DFT results

Pb3ZrTi2O9 (space group P4mm), +2% biaxial strain in the (001) plane | DFT-PBEsol | length of lattice vector a: 4.032 Å | c: 12.23 Å | ρ_calc: 7.957 g/cm3 | mean distance to the closest neighbouring atom: 2.062 Å | d_min(Zr–first shell): 1.980 Å | d_max from Zr to its first coordination shell: 2.060 Å
C1 N2 Nb1 W2 (space group P3m1, #156), pressure: 8 GPa | LAK | density of states within about 0.4 eV of the Fermi energy: 0.497 states/eV per atom
Hf1 O6 Sc2 Sr1 (space group R32, #155) | MACE-MPA-0 (machine-learned potential) | minimum optical phonon frequency ω_min at the Γ point (imaginary modes negative): -229.0 cm⁻¹
Hf1 O4 Zr1 (space group P-4m2, #115), (001)-plane biaxial strain: +1.2% | DFT-PBEsol (remark: without LO-TO splitting) | highest Γ-point phonon frequency: 645 cm⁻¹
Mn2 S1 Te1 (space group P3m1, #156) | PW91 (remark: not the ground state) | density of states within about 0.2 eV of the Fermi energy: 0.663 states/eV per atom | mean Fermi velocity ⟨vF⟩: 1.595 10⁵ m/s | spin polarisation near the Fermi level: -58.47 % | largest on-site spin moment: 4.224 Bohr magnetons
Ta2V3CN4 (space group I4/mmm) | PET-MAD-S 1.6 (machine-learned potential) | stiffness matrix element C44: 100.7 GPa
Ge1 Si3 (space group P3m1, #156) | PET-MAD-S 1.6 (machine-learned potential) | bulk elastic modulus: 84 GPa
NbGa2 (space group P6/mmm) | PET-MAD-S 1.6 (machine-learned potential) | volume: 15.8 A^3/atom
Ge2 N8 Pb1 Si3 (space group Pm, #6) | DFT-PBEsol | bulk elastic modulus: 141 GPa
Mo4 S7 Se1 (space group Cm, #8), uniaxial strain ∥ [010]: +1.5%, transverse dimensions constant | PBE+D3(BJ) | theoretical minimum direct band gap: 1.368 eV
Cd1 O2 Pb1, atomically thin sheet, in-plane εxx = εyy = +1% | DFT-PBEsol | effective mass of electrons: 0.65 m_0
Al1 B7 N8 (space group Pmm2, #25), pressure: 3 GPa | HSE06@PBE | theoretical bandgap energy: 3.28 eV
10H-ZnS (space group P63mc) | DFT (r2SCAN) | effective mass of electrons: 0.20 m_0; vs measured: ZnS (phase not stated): electron mass = 0.28 m_e (300 K)
Mo1 Se4 W1, atomically thin sheet | DFT-PBEsol | IP: 5.25 eV
epsilon-InSe, (0001)-plane biaxial strain: +3% | DFT (LDA) | volume: 29.1 A^3/atom
Be1 Bi2 Ge1 (space group P3m1, #156) | PET-OMAD-S (machine-learned potential) | GH: 21.24 GPa | polycrystalline Young's modulus (Hill): 55.11 GPa | stiffness matrix element C11: 75.80 GPa | stiffness matrix element C12: 34.08 GPa | stiffness matrix element C13: 24.07 GPa | stiffness matrix element C33: 92.19 GPa
TaSi3Ge4 (space group P-43m) | DFT (LDA) | ρ_calc: 5.234 g/cm3 | mean distance to the closest neighbouring atom: 2.419 Å | length of lattice vector a: 5.608 Å | average distance from the Ta site to its 4 nearest neighbors: 2.484 Å
Au4Cu5Sn3 (space group P3m1) | DFT (LDA) | density of states within about 0.4 eV of the Fermi energy: 0.257 states/eV per atom
In1 Sb1 Se1 Te2, atomically thin sheet | DFT-PBE (remark: doubtful) | IP: 5.38 eV
Co1 Fe1 Ge1 V1 (space group F-43m, #216) | LAK (remark: doubtful) | magnetic moment: 0.51 μ_B/atom; vs measured: Co1 Fe1 Ge1 V1 (alloy, Im-3m): saturation moment per atom = 0.4481 μB (100 K, magnetization isotherm to 3 T)
Si3P4 (space group P31c) | DFT-PBEsol | stiffness matrix element C13: 32.23 GPa | stiffness matrix element C33: 131.9 GPa | stiffness matrix element C44: 28.10 GPa
Sb4 Sc1 Y1 (space group Amm2, #38) | DFT-PBE | length of lattice vector a: 4.396 Å | cell parameter along the b axis: 4.314 Å | c: 16.50 Å | ρ_calc: 6.588 g/cm3 | mean distance to the closest neighbouring atom: 3.118 Å | d_min(Sb–first shell): 3.080 Å
Mg1 Se2 (space group I4/mmm, #139) | DFT (LDA) | minimum optical phonon frequency ω_min at the Γ point (imaginary modes negative): -107.4 cm⁻¹
HgBe4Te5 (space group I-4) | vdW-DF-cx (remark: doubtful: it includes the strain energy of another functional's geometry) | enthalpy of formation: -0.30 eV per atom